Q: What does PBEsol give for TiTaC2 in P4/mmm (-1% uniaxial strain along [100])?
A: The lowest q = 0 optical phonon frequency ν_opt (minus sign if imaginary) is 241.2 cm-1.

Q: What does PBEsol give for NaCl-type ZnTe?
A: The volume is 22.7 A^3/atom.
Experimentally, ZnTe (F-43m) has a volume of 28.08 Å³/atom (diffraction).

Task: estimate the PBEsol result for CdZnSe2 in P3m1 (+1% uniaxial strain along [0001]).
Answer: directionally averaged hole effective mass (harmonic mean) 0.185 m0, strain energy per atom 0.627 meV/atom and uniaxial tensile stress (negative in compression) 0.849 GPa

Q: What does PBE give for tetragonal LaCuMo₂O₆ in P4/mmm, no. 123?
A: The electronic DOS in a window of about ±0.2 eV centered on the Fermi energy is 0.426 states/eV per atom.